DFT results

We ran r2SCAN meta-GGA on C15 CaNi₂ and found that its V/N is 15.1 Å³/atom.
We ran DFT (PBE) on intermetallic RhAuPb₄ (space group I422, tetragonal) (-1.6% uniaxial strain along [110]) and found that its V/N is 25.0 Å³/atom.
When InSnTe2 (space group P4/mmm) is calculated with PET-OMat-S (machine-learned potential), the V/N is 32.1 Å³/atom.
When the iridium platinum oxide IrPtO₄ (space group Cmmm, orthorhombic) is calculated with DFT (PBE), the V/N is 11.1 Å³/atom.
We ran CHGNet 0.3.0 (machine-learned potential) on ε-FeSi (+0.8% uniaxial strain along [001]) and found that its V/N is 11.0 Å³/atom.
When CsCl-type LiMg is calculated with PET-MAD-S 1.6 (machine-learned potential), the V/N is 20.2 Å³/atom.
When the magnesium zinc oxide MgZnO₂ (space group R3̄m, rhombohedral) (+1.5% uniaxial strain along [0001]) is calculated with rigid-ion Morse (force field), the V/N is 9.4 Å³/atom.
We ran r2SCAN meta-GGA on intermetallic ZrCuHg₂ (space group F4̄3m, cubic) (+2% biaxial strain in the (001) plane) and found that its V/N is 18.9 Å³/atom. In experiments on unstrained ZrCuHg2 (F-43m), the volume is 21.07 Å³/atom (diffraction).
We ran rev-vdW-DF2 on SiC (space group P6₃/mmc, hexagonal) (at 2 GPa) and found that its V/N is 13.7 Å³/atom. In experiments on SiC (R3m) at ambient pressure, the volume is 10.36 Å³/atom (diffraction).
We ran PET-OMAD-S (machine-learned potential) on the indium aluminum antimonide InAlSb₂ (space group R3̄m, rhombohedral) and found that its V/N is 25.2 Å³/atom.
We ran PET-OMat-S (machine-learned potential) on intermetallic InPtZn (space group Imma, orthorhombic) (+1.2% uniaxial strain along [001]) and found that its V/N is 17.9 Å³/atom.
When the vanadium cobalt silicide VCoSi (space group Pnma, orthorhombic) (-3% biaxial strain in the (100) plane) is calculated with CHGNet 0.3.0 (machine-learned potential), the V/N is 11.9 Å³/atom. Experimentally, unstrained VCoSi (Pnma) has a volume of 12.23 Å³/atom (293 K, diffraction).
When HfGeSi₄N₈ (space group Pm, monoclinic) is calculated with GFN1-xTB (tight binding), the V/N is 12.2 Å³/atom.
When Sc5InN6 (space group P2/m) (+2% uniaxial strain along [010]) is calculated with DFT (PBE), the V/N is 11.9 Å³/atom.
When SnGe₃Se₃Te (space group Pm, monoclinic) (-1.5% biaxial strain in the (001) plane) is calculated with rev-vdW-DF2, the V/N is 25.3 Å³/atom.
We ran DFT (PBEsol) on MgZn2In2O6 (space group R3m) and found that its V/N is 12.8 Å³/atom.